formula	space group	case	functional	remark	calculated band gap [eV]	lab value
C14H8S2	P2_1/c, #14	-	HSE06+D3(BJ)	-	3.4	optical gap 3.25 eV (powder, absorption edge in diffuse reflectance)
Rb6O2ClBr	Cmmm	-	HSE	-	1.7	-
YCsO2	P6_3/mmc, #194	-	TPSS	-	1.3	-
fct CoPt	-	uniaxial strain ∥ [001]: -0.5%	HSE	-	0.0	unstrained CoPt (phase not stated): band gap 0 eV (metallic, no gap)
Cd2BiSbO6	R-3, #148	-	GW (G0W0 from r2SCAN)	-	2.9	-
HfVSe4	P2_1/m, #11	nonmagnetic calculation	rev-vdW-DF2	-	0.0	-
Mg5SSeTe3	R3m, #160	uniaxial strain ∥ [1-100]: +2.4%	HSE	-	2.4	-
Al4Se4TeS	Pmm2, #25	under biaxial strain of +1.5% in the (100) plane	evGW@r2SCAN	-	4.2	-
indium tantalate	Cmcm, #63	ε_biax = -2.4% in the (001) plane, all other strains zero	M06-SX	-	5.1	-
nickel disulfide	P6_3mc, #186	uniaxial strain ∥ [11-20]: -2.4%	LDA	-	0.0	unstrained NiS2 (Pa-3): band gap 0.27 eV
Ca2Pt2GaSn3	Cm	at 1.5 GPa	HSE	-	0.0	-
Ca4N2HBr	R-3m, #166	-	LAK	-	2.6	-
Zr4MoGa3	I4/mcm, #140	external pressure of 16 GPa	HSE	-	0.0	-
MnS2	P63mc	-	optB88-vdW	-	0.0	MnS2 (Pa-3): band gap 2.0 eV (approximate value quoted from Zhou et al.)
ZnV2O6	C2	-	LDA	-	2.5	optical gap 2.09 eV (from a Tauc plot for an indirect gap, at an unstated temperature, by diffuse reflectance, on a powder)
Li5CoSeO2	P4/mmm, #123	-	GW (G0W0 from HSE06)	-	1.9	-
PbLaFeSnO6	Pc, #7	-	HSE	not the ground state	2.8	-
Sc2CoRh3Sn2	Fmmm	-1.5% uniaxial strain along [100]	PBEsol+DMFT	-	0.0	-
UFe3B2	P6/mmm	+4.5% biaxial strain in the (0001) plane, other dimensions held	GGA-PBEsol	-	0.0	-
Sr2ErPt4Si3	P-4m2, #115	at the lattice parameters of Sr2ErPt4Ga3	MS1	-	0.0	-
K3NbO8	I-42m, #121	-	vdW-DF3-opt2	-	2.8	-
Al8N2P4SbAs	Fmm2	-	MN12-SX	-	1.1	-
K2CdSnI6	R3, #146	ε_biax = +2% in the (0001) plane, all other strains zero	MGGAC	-	2.0	-
Ta2MnPd9	I4/mmm, #139	I4/mmm chemical order, 56% hetero-pairs	HSE	-	0.0	-
Bi4Te4SeS	P2/m, #10	uniaxial ε_[010] = -2.25%, ε_⊥ = 0	HSE06+D3	-	0.7	-
TiRuAl2	F-43m, #216	under biaxial strain of +2.25% in the (111) plane	GW (G0W0 from HSE06)	-	0.3	-
C2F6Se	P2_1/m, #11	external pressure of 1.5 GPa	r2SCAN0	-	5.4	-
Ta6FeSb2	P-62m, #189	-	HISS	-	0.0	-
Ag3LaAs2	P-3m1	-	HSE	-	0.4	-
Ga2Al6N4Sb3As	Cm, #8	-	optB88-vdW	-	0.0	-
SnGe2SSe5	Cm, #8	-	vdW-DF-C09	-	0.3	-
Tl2PbMo2O8	R-3m	-	AM05	-	3.2	-